barium lithium antimonide (BaLi4Sb2) (No. 166), shear strain of +4.5% between the [0001] and [11-20] directions by PBEsol → median optical excitation energy 2.969 eV, E_strained − E_unstrained 2.766 meV per atom, shear component of the stress tensor 0.817 GPa
intermetallic Ti7W5 (No. 65), (001) in-plane biaxial strain of -3% by PBEsol → density of states within about 0.4 eV of the Fermi energy 1.368 states/eV per atom, E_strained − E_unstrained 26.77 meV per atom, mean in-plane stress σ_∥ (positive = tensile) -8.580 GPa
Ti4Mn2Ir4NiPtAl4 (No. 121), with the lattice vectors of Hf4Mn2Ir4NiPtAl4 by HSE03 → density of states within about 0.4 eV of the Fermi energy 0.251 states/eV per atom
Rb3RhClF5 (No. 8) by r2SCAN (remark: doubtful) → CBM effective mass 4.92 mₑ
BeCdSnGeP4 (I-4) by MACE-MPA-0 (machine-learned potential) → formation energy per atom -0.14 eV/atom
LuAlB2O6 (R-3), +0.8% biaxial strain in the (0001) plane by HSE06 → energy at which optical absorption first reaches 10 per micrometre 8.139 eV, R(589 nm) 7.002 %, refractive index at 589 nm 1.720, extinction coefficient κ (λ = 589 nm) 0.000, refractive index at 193 nm 1.897, extinction coefficient κ (λ = 193 nm) 0.000
lutetium chromium aluminum oxide (Lu2CrAlO6) (No. 123) by r2SCAN (remark: not the ground state) → net spin moment 0.30 μB/atom
strontium ruthenium iron oxide (Sr2RuFeO6) (No. 12), under uniaxial strain of +1% in the [100] direction by HSE06 (remark: doubtful: a label or description may not fit the structure that was computed) → unit-cell parameter a 9.572 Å
KMoBr6 (R-3m) by r2SCAN → density ρ 3.913 g cm⁻³, average nearest-neighbor distance 2.641 Å, unit-cell parameter a 10.07 Å, lattice parameter c 8.913 Å, ⟨d⟩ from the K site to its 12 NNs 3.705 Å
Ga2Al2Se3S (P3m1), at 3 GPa by rev-vdW-DF2 → calculated E_g^dir 1.329 eV
intermetallic Mg4ZrAg5 (No. 123), +1% (110) biaxial strain, out-of-plane dimension fixed by LDA → density of states within about 0.2 eV of the Fermi energy 0.491 states/eV per atom
In3GaN2As2 (No. 25) by LAK (remark: doubtful: it includes the strain energy of another functional's geometry) → formation energy per atom -0.09 eV/atom
gadolinium molybdenum oxide (Gd2MoO6) (No. 121), pressure: 12 GPa by PBEsol → volume per atom 13.4 Å³/atom
Sr2La2NiW2O12 (R-3m) by PBEsol → largest on-site spin moment 1.511 μB [observed: Sr2La2NiW2O12 (R-3): ordered moment = 1.84 μB (for Ni, 1.7 K, neutron powder diffraction)]
ScTa2Al4 (I4/mmm) by r2SCAN+D3(BJ)-ATM → density of states within about 0.2 eV of the Fermi energy 0.362 states/eV per atom
intermetallic HfNiAgAl (No. 216) by SevenNet-0 (machine-learned potential) → lowest Γ-point phonon frequency excluding acoustic modes (imaginary reported as negative) 102.6 cm-1
intermetallic Sr2AgBi (No. 123), input structure: variant 2 in space group P4/mmm by N12 → calculated bandgap 0.00 eV
InGa7Se5S3 (No. 156) by HSE06+D3 → calculated E_g^dir 1.946 eV
Pb2HgS2Cl2 (No. 12), (001) in-plane biaxial strain of +2% by HSE06 → volume per atom 33.2 Å³/atom
indium aluminum sulfide (InAlS3) (No. 194), (10-10) in-plane biaxial strain of -2% by PBEsol → hole conductivity effective mass (directional harmonic mean) 0.626 mₑ, E_strained − E_unstrained 6.277 meV per atom, mean in-plane stress σ_∥ (positive = tensile) -2.444 GPa
strontium bismuth sulfide (SrBi2S4) (No. 166) by MS1 (remark: doubtful: it includes the strain energy of another functional's geometry) → formation energy per atom -0.83 eV/atom
calcium nickel nitride (Ca3NiN3) (No. 63) by PBEsol → net spin moment 0.14 μB/atom
WV3C2N2 (No. 187) by r2SCAN → net spin moment 0.31 μB/atom
cobalt nickel hafnium silicide (CoNiHf3Si4) (No. 8) by r2SCAN → density of states within about 0.2 eV of the Fermi energy 0.486 states/eV per atom